Computed values

hybrid DFT (HSE06) predicts that orthorhombic triiron tetraoxide (Imma, no. 74) has an atomic volume of 11 Å^3/atom. When Fe3O4 (Fd-3m) is measured, the volume is 10.57 Å³/atom (diffraction).
r2SCAN+rVV10 gives rhombohedral Hf8B3Te6 (R-3m, no. 166) an atomic volume of 21 Å^3/atom.
DFT (r2SCAN) predicts that rhombohedral Sr5Fe6O18 (R3m, no. 160) has an atomic volume of 12 Å^3/atom.
DFT (r2SCAN) predicts that orthorhombic TiRe2Co3P3 (Amm2, no. 38) has an atomic volume of 12 Å^3/atom.
DFT (r2SCAN) gives Nb3AuH3 (Pm-3n) an atomic volume of 11 Å^3/atom.
DFT (PBE) gives trigonal TaBeBC (P-3m1, no. 164) an atomic volume of 9 Å^3/atom.
DFT (PBEsol) predicts that cubic CaThNi4 (F-43m, no. 216) has an atomic volume of 15 Å^3/atom.
PBE0 predicts that tetragonal HeSiO2 (P-4m2, no. 115) has an atomic volume of 16 Å^3/atom.
hybrid DFT (HSE06) predicts that Li4H(NH2)3 (C2) has an atomic volume of 9 Å^3/atom.
DFT (r2SCAN) gives hexagonal Pd5Tl (P-62m, no. 189) an atomic volume of 16 Å^3/atom.
DFT (r2SCAN) gives orthorhombic La2AlGe2 (Cmcm, no. 63) an atomic volume of 25 Å^3/atom.
DFT (r2SCAN) predicts that cubic Fe5Rh3 (Im-3m, no. 229) has an atomic volume of 13 Å^3/atom.
r2SCAN+U predicts that rhombohedral HgCr2O7 (R-3c, no. 167) has an atomic volume of 18 Å^3/atom.
r2SCAN+D4 predicts that monoclinic GaCH3Cl2 (C2/m, no. 12) has an atomic volume of 17 Å^3/atom.
DFT (r2SCAN) predicts that orthorhombic RuSeS (Pmn2_1, no. 31) has an atomic volume of 17 Å^3/atom.
DFT (r2SCAN) gives LiAgCoF6 (C2/c) an atomic volume of 11 Å^3/atom.
DFT (r2SCAN) gives trigonal Li3YP2 (P-3m1, no. 164) an atomic volume of 16 Å^3/atom.
DFT (r2SCAN) gives trigonal Li7Pd2As3 (P3m1, no. 156) an atomic volume of 14 Å^3/atom.
r2SCAN+rVV10 predicts that rhombohedral Nb2CCl2 (R-3m, no. 166) has an atomic volume of 17 Å^3/atom.
HSEsol gives monoclinic RaSrI4 (P2_1, no. 4) an atomic volume of 45 Å^3/atom.
DFT (PBE) gives orthorhombic Ta3Co2Si3 (Cmcm, no. 63) an atomic volume of 14 Å^3/atom.
DFT (PBE) gives orthorhombic Tl3TaS4 (Pmn2_1, no. 31) an atomic volume of 35 Å^3/atom. Experimentally, Tl3TaS4 (I-43m) has a volume of 28.20 Å³/atom (diffraction).
r2SCAN+rVV10 gives tetragonal Pb2ZrO4 (I4/mmm, no. 139) an atomic volume of 16 Å^3/atom.
optB86b-vdW gives PdSBr (C2/m) an atomic volume of 23 Å^3/atom.
DFT (PBE) predicts that SrZn2 (Imma) has an atomic volume of 24 Å^3/atom. Experimentally, SrZn2 (Imma) has a volume of 24.28 Å³/atom (diffraction).
r2SCAN+rVV10 gives orthorhombic PbLuO2F (Pnma, no. 62) an atomic volume of 18 Å^3/atom.
DFT (r2SCAN) gives triclinic sodium lithium carbonate (P1, no. 1) an atomic volume of 11 Å^3/atom. Experiment gives it a volume of 10.78 Å³/atom (295 K, diffraction).
hybrid DFT (HSE06) predicts that alpha-aluminum(III) oxide (R-3c, no. 167) has an atomic volume of 8 Å^3/atom. Experimentally, it has a volume of 8.48 Å³/atom (diffraction).
DFT (r2SCAN) predicts that monoclinic CoFeO2 (P2_1/m, no. 11) has an atomic volume of 9 Å^3/atom.
DFT (r2SCAN) gives monoclinic K4V5O14 (C2, no. 5) an atomic volume of 16 Å^3/atom.
DFT (r2SCAN) predicts that monoclinic thallous selenite (Cm, no. 8) has an atomic volume of 21 Å^3/atom.
DFT (PBE) predicts that tetragonal Ta3W4Al (I4/mmm, no. 139) has an atomic volume of 17 Å^3/atom.